TiIrZn2 (F-43m) by LDA => volume per atom 14 Å³ per atom
Cu4Zn2SiGeS8 (Pm) by r2SCAN => volume per atom 18 Å³ per atom
Ga4NP2As (Cm), -1.2% biaxial strain in the (001) plane by GFN1-xTB (tight binding) => volume per atom 20 Å³ per atom
Li3Zn (P4/mmm) by r2SCAN => volume per atom 17 Å³ per atom
In4Al2AsSb5 (P3m1) by PET-OMat-S (machine-learned potential) => volume per atom 33 Å³ per atom
Nb3W (Fm-3m) by PBEsol => volume per atom 17 Å³ per atom
LaAgIn5 (P4/mmm) by SevenNet-l3i5 (machine-learned potential) => volume per atom 26 Å³ per atom
L12 TiAl3 by PET-OMAD-S (machine-learned potential) => volume per atom 15 Å³ per atom
CdHgZn2S4 (I-4) by Stillinger-Weber (force field) => volume per atom 22 Å³ per atom
Cu2Ge (Fm-3m) by PBEsol => volume per atom 15 Å³ per atom
Be2Mg2Se3Te (R3m), +1% uniaxial strain along [1-100] by PBEsol => volume per atom 23 Å³ per atom
NaAlS2 (R-3m) by B1WC => volume per atom 21 Å³ per atom
LaCuAl (P-62m) by SevenNet-0 (machine-learned potential) => volume per atom 21 Å³ per atom
C5H3ClN2O2 (P1), at 4 GPa by r2SCAN+rVV10 => volume per atom 9 Å³ per atom [expt.: C5H3ClN2O2 (P1) at ambient pressure: volume 11.50 Å³/atom (100 K, diffraction)]
La2OS2 (Ibam) by r2SCAN+D3(BJ)-ATM => volume per atom 22 Å³ per atom
Cs2LiInI4 (P2/m) by r2SCAN+rVV10 => volume per atom 44 Å³ per atom
BaLa2Ru (R3m) by LDA => volume per atom 35 Å³ per atom
Ag4Br2I5Cl (Cm) by r2SCAN+D3(BJ) => volume per atom 31 Å³ per atom
LaCd2SnGe (I4mm) by r2SCAN+SOC => volume per atom 25 Å³ per atom
Lu3CuO6 (P-1) by N12 => volume per atom 12 Å³ per atom
Zn2CdS2Se (Cmc2_1) by AM05 => volume per atom 22 Å³ per atom
NbRh (Pm-3m) by HSE06 => volume per atom 16 Å³ per atom [expt.: NbRh (P4/mmm): volume 15.38 Å³/atom (diffraction)]
CoSnF6 (R-3) by MACE-MPA-0 (machine-learned potential) => volume per atom 15 Å³ per atom [expt.: volume 13.65 Å³/atom (diffraction)]
CuBC4N4 (P-43m), -4.5% uniaxial strain along [001] by r2SCAN => volume per atom 16 Å³ per atom
PbTe (P63/mmc), +1.2% biaxial strain in the (11-20) plane by GFN1-xTB (tight binding) => volume per atom 30 Å³ per atom [expt.: unstrained PbTe (Fm-3m): volume 33.90 Å³/atom (diffraction)]
WRh (Pmma), +1.2% biaxial strain in the (010) plane by HSE06 => volume per atom 15 Å³ per atom
Cu4AlGaS6 (Cm) by HSE06 => volume per atom 18 Å³ per atom
Cd4HgS4Te (Imm2), -2% biaxial strain in the (001) plane by LDA => volume per atom 26 Å³ per atom
Cs2KPdCl5F (Cm) by SevenNet-l3i5 (machine-learned potential) => volume per atom 30 Å³ per atom
In3Pb (Pm-3m) by PET-OMat-S (machine-learned potential) => volume per atom 29 Å³ per atom
Pt3In2S2 (R-3m) by r2SCAN => volume per atom 19 Å³ per atom
CsClF6 (R-3), +1.6% biaxial strain in the (0001) plane by SevenNet-l3i5 (machine-learned potential) => volume per atom 19 Å³ per atom